DFT results

Within PBE, BeZnS₂ [P3m1, No. 156] is found to have a heat of formation of -0.87 eV per atom.
Within GFN1-xTB (tight binding), SnGe₃ [Cm, No. 8] is found to have a mean atomic volume of 26.1 Å³ per atom.
CoAl₂B₆ [R3̄m, No. 166] was studied in PBE, where its mean density of states in a window of roughly ±0.2 eV centred on EF equals 0.345 states/eV per atom, its spin polarisation near the Fermi level equals -47.08 % and its maximum local spin moment equals 1.470 μB.
MgCdHg₂S₄ [Pmm2, No. 25] (fixed MgCdHg₂Se₄ cell) was studied in HSE06@PBE, where its theoretical lowest direct band-gap energy E_dir equals 1.282 eV.
Within PW91, SiO2 [Pna21] (+3% uniaxial strain along [001]) is found to have a hole conductivity effective mass (directional harmonic mean) of 2.268 m₀.
Within r2SCAN+rVV10, TiSn₂S₂Se₄ [P3m1, No. 156] (-1% uniaxial strain parallel to [112̄0]) (remark: doubtful: so small a gap may close between the k-points) is found to have a theoretical energy band gap of 0.04 eV.
Within PBEsol, elemental tin (Sn) [P6₃/mmc, No. 194] is found to have a mean atomic volume of 34.6 Å³ per atom. In experiments on Sn (I41/amd), the volume is 27.06 Å³/atom (298 K, diffraction).
rhombohedral barium titanium oxide ((0001) in-plane biaxial strain of +1.2%) was studied in GLLB-SC, where its theoretical energy band gap equals 4.64 eV. As measured, unstrained BaTiO3 (tetragonal, P4mm) has a band gap of 3.2 eV.
Within PBE, Zr₃O [R32, No. 155] is found to have a mean density of states in a window of roughly ±0.4 eV centred on EF of 0.652 states/eV per atom and an energy difference ΔE with respect to the R3̄c phase of 0.27 meV/atom.
GaBN₂ [Pmm2, No. 25] (at 3 GPa) was studied in LDA, where its theoretical lowest direct band-gap energy E_dir equals 2.264 eV.
Within rev-vdW-DF2, InB2N3 [Fmm2] is found to have a heat of formation of -0.34 eV per atom.
Within PET-OMAD-S+D3(BJ) (machine-learned potential), In4Se3S [P-6m2] is found to have a heat of formation of -0.46 eV per atom.
MgCo₆Ge₃Si₃ [P6̄m2, No. 187] ((0001) in-plane biaxial strain of +2.4%) was studied in PBE, where its theoretical energy band gap equals 0.00 eV.
Within PBEsol, CuMnAs [Pmm2, No. 25] ((001) in-plane biaxial strain of +1%) is found to have a total magnetic moment per atom of 0.97 μB per atom.
InVNAs [P3m1, No. 156] was studied in PBE, where its total magnetic moment per atom equals 0.27 μB per atom.
α-caesium chloride [Pm3̄m, No. 221] was studied in PET-OMAD-S+D3(BJ) (machine-learned potential), where its mean atomic volume equals 31.5 Å³ per atom. In the lab, it shows a volume of 34.84 Å³/atom (diffraction).
Au₂PbPSb [Amm2, No. 38] (+2.4% uniaxial strain parallel to [010]) was studied in r²SCAN, where its mean density of states in a window of roughly ±0.2 eV centred on EF equals 0.351 states/eV per atom.
Within revTPSS, Mg₃Mn₄O₇ [Immm, No. 71] ((100) in-plane biaxial strain of -2.4%) is found to have a mean density of states in a window of roughly ±0.4 eV centred on EF of 0.203 states/eV per atom, a spin polarisation near the Fermi level of 16.00 %, a maximum local spin moment of 4.296 μB and an average of the two in-plane principal stresses (tension taken as positive) of -6.672 GPa.
Within PBE, potassium niobium oxide (KNbO₃) [Amm2, No. 38] is found to have a theoretical lowest direct band-gap energy E_dir of 3.182 eV.
Within PBE, ZrGe₃Si₂N₈ [Pm, No. 6] is found to have a theoretical energy band gap of 2.15 eV.
Within PBE, cubic LaAlO3 [Pm-3m] (+3% uniaxial strain along [001], other dimensions held) is found to have a theoretical energy band gap of 3.08 eV. Experiment gives unstrained LaAlO3 (R-3c) a band gap of 5.6 eV (single crystal, optical measurement).
PbZnO₂ [P4mm, No. 99] (+2.4% [110] uniaxial strain, lateral dimensions fixed) was studied in mBJ (remark: doubtful), where its hole conductivity effective mass (directional harmonic mean) equals 0.945 m₀.
Within PBEsol, zincblende SiGe ((001) in-plane biaxial strain of +0.8%) is found to have a mean high-frequency relative permittivity of 15.25.
Within r²SCAN, TaSiC₂ [P3m1, No. 156] is found to have a mean density of states in a window of roughly ±0.2 eV centred on EF of 0.181 states/eV per atom, a polycrystalline shear modulus in the Voigt-Reuss-Hill approximation of 101.4 GPa, a Hill-averaged Young's modulus of 262.9 GPa, an elastic stiffness coefficient c11 of 399.4 GPa, an elastic stiffness coefficient c12 of 112.9 GPa and an elastic stiffness coefficient c13 of 121.4 GPa.
Within PBE, AlB2-type zirconium boride is found to have a mean density of states in a window of roughly ±0.2 eV centred on EF of 0.099 states/eV per atom, a directionally averaged bare plasma frequency of 4.381 eV, a basal-plane Drude plasma energy ħω_p of 4.451 eV, an intraband plasma frequency ωp (E ∥ c) of 4.237 eV, a product of resistivity and electron mean free path, averaged over directions of 23.18 10⁻¹⁶ Ω m² and a resistivity–mean free path product in the basal plane of 22.37 10⁻¹⁶ Ω m².
TiIrO₄ [Pmmm, No. 47] (-1% uniaxial strain parallel to [010]) was studied in MACE-MPA-0 (machine-learned potential), where its strain energy equals 1.079 meV/atom and its uniaxial stress (+ tensile, − compressive) equals -3.198 GPa.
ScInAlN₃ [P3̄m1, No. 164] was studied in PBEsol, where its theoretical lowest direct band-gap energy E_dir equals 1.357 eV.
Within r²SCAN, MgCd₂Hg₃S₆ [P3m1, No. 156] is found to have a hole conductivity effective mass (directional harmonic mean) of 0.267 m₀.
HfMoO₅ [I4mm, No. 107] (at 5 GPa) was studied in PET-OMat-S (machine-learned potential), where its mean atomic volume equals 18.6 Å³ per atom.
A sheet of Ge2PBr (+1.2% biaxial strain in its plane) was studied in PBEsol, where its theoretical lowest direct band-gap energy E_dir equals 1.204 eV.
W₂Se₃S [Cm, No. 8] ((001) in-plane biaxial strain of +0.8%) was studied in r2SCAN+rVV10, where its strain energy equals 1.956 meV/atom and its average of the two in-plane principal stresses (tension taken as positive) equals 1.968 GPa.
SnZnO₂ [R3̄m, No. 166] was studied in PBEsol, where its mean atomic volume equals 12.4 Å³ per atom.